{"formula": "Ag3Cl2Br", "sg": "Immm", "xc": "SCAN", "theoretical band gap [eV]": 1.24}
{"formula": "alpha-quartz silica", "sg": "#154", "experiment": "band gap = 9.0 eV (quartz, approximate)", "xc": "PW91", "theoretical band gap [eV]": 5.78}
{"formula": "InLi3Se2", "sg": "Cmme", "xc": "rSCAN", "theoretical band gap [eV]": 0.00}
{"formula": "Sr2HfZrO6", "sg": "P4/mmm", "xc": "DFT-LDA", "theoretical band gap [eV]": 3.30}
{"formula": "Cd1 S2 Se2 Zn3", "sg": "#35", "case": "+2.4% biaxial strain parallel to (100)", "xc": "HSE06 hybrid DFT", "theoretical band gap [eV]": 1.98}
{"formula": "Nb4C2PS", "sg": "P-6m2", "case": "-2.4% biaxial strain in the (0001) plane", "xc": "SCAN", "theoretical band gap [eV]": 0.00}
{"formula": "N8 Ti7 Zr1", "sg": "#12", "xc": "AM05", "theoretical band gap [eV]": 0.00}
{"formula": "rhombohedral GST124", "case": "using the SnSb2Te4 cell parameters", "xc": "rev-vdW-DF2", "theoretical band gap [eV]": 0.35}
{"formula": "Ge1 Si5 W3", "sg": "#42", "case": "at p = 8 GPa", "xc": "SCAN", "theoretical band gap [eV]": 0.00}
{"formula": "C2 Si1 Ti1", "sg": "#156", "case": "-1.5% biaxial strain parallel to (0001)", "xc": "r2SCAN meta-GGA", "theoretical band gap [eV]": 1.28}
{"formula": "GeC5Si2", "sg": "Cm", "xc": "HSE06@PBE", "theoretical band gap [eV]": 2.05}
{"formula": "Al7 Co3 Ti6", "sg": "#25", "xc": "DFT (PBEsol)", "theoretical band gap [eV]": 0.00}
{"formula": "TaNbO5", "sg": "I4mm", "xc": "HSE06@PBE", "theoretical band gap [eV]": 3.17}
{"formula": "WO2", "case": "sheet", "xc": "HSE06 hybrid DFT", "theoretical band gap [eV]": 2.11}
{"formula": "Mo1 S2 Se6 W3", "sg": "#6", "case": "+3% axial strain along [010] at fixed cross-section", "xc": "PBE+D3(BJ)", "theoretical band gap [eV]": 0.82}
{"formula": "SrMgF4 (strontium magnesium fluoride)", "sg": "#166", "xc": "GW (G0W0 from PBEsol)", "theoretical band gap [eV]": 9.43}
{"formula": "Sn3N4 (tin nitride)", "sg": "#159", "experiment": "Sn3N4 (γ, spinel, Fd-3m): band gap = 1.6 eV (direct, approximate)", "xc": "DFT (PBE)", "theoretical band gap [eV]": 0.35}
{"formula": "Ta3ZrC4", "sg": "Cmmm", "case": "on the lattice of Ta3TiC4", "xc": "r2SCAN meta-GGA", "theoretical band gap [eV]": 0.00}
{"formula": "C1 Ge1 S1 Sn1", "sg": "#160", "case": "at p = 16 GPa", "xc": "r2SCAN meta-GGA", "theoretical band gap [eV]": 0.00}
{"formula": "ZrTiO4", "sg": "P-4m2", "case": "at 6 GPa", "experiment": "ZrTiO4 (alloy, Pbcn) at ambient pressure: band gap = 3.65 eV (diffuse reflectance at room temperature)", "xc": "GW (G0W0 from LDA)", "theoretical band gap [eV]": 3.90}
{"formula": "HfZrTi2O8", "sg": "C222", "xc": "DFT (PBEsol)", "theoretical band gap [eV]": 2.26}
{"formula": "TiCl4 (titanium tetrachloride)", "sg": "#13", "xc": "HSE06 hybrid DFT", "theoretical band gap [eV]": 3.70}
{"formula": "As1 In3 P2", "sg": "#44", "xc": "GW (G0W0 from PBE)", "theoretical band gap [eV]": 0.81}
{"formula": "Al3 Ga5 Se8", "sg": "#156", "case": "+2% biaxial strain parallel to (0001)", "xc": "PBE+D3", "theoretical band gap [eV]": 0.74}
{"formula": "2H-AgInO2", "sg": "P63/mmc", "case": "-3% biaxial strain in the (0001) plane", "experiment": "unstrained AgInO2 (R-3m): optical gap = 1.9 eV (optical onset)", "xc": "HSE06@PBE", "theoretical band gap [eV]": 1.41}
{"formula": "Ga3AlP3As", "sg": "Cm", "case": "+3% uniaxial strain along [010], other dimensions held", "xc": "r2SCAN+rVV10", "theoretical band gap [eV]": 1.54}
{"formula": "TaSbO5", "sg": "P2/m", "xc": "r2SCAN meta-GGA", "remark": "doubtful", "theoretical band gap [eV]": 1.47}
{"formula": "SnO", "sg": "Pmn21", "experiment": "SnO (P4/nmm): band gap = 0.7 eV", "xc": "HSEsol", "theoretical band gap [eV]": 2.12}
{"formula": "wurtzite magnesium oxide", "experiment": "MgO (rock salt, Fm-3m): band gap = 7.83 eV", "xc": "r2SCAN meta-GGA", "theoretical band gap [eV]": 4.23}
{"formula": "RbCdSb", "sg": "P4/nmm", "case": "+1.2% biaxial strain in the (001) plane", "xc": "rSCAN", "theoretical band gap [eV]": 0.00}
{"formula": "NaScO2", "sg": "I41/amd", "xc": "DFT (PBEsol)", "theoretical band gap [eV]": 3.47}
{"formula": "Cu3 Mo1 Ti2", "sg": "#156", "case": "at p = 15 GPa", "xc": "DFT (PBE)", "theoretical band gap [eV]": 0.00}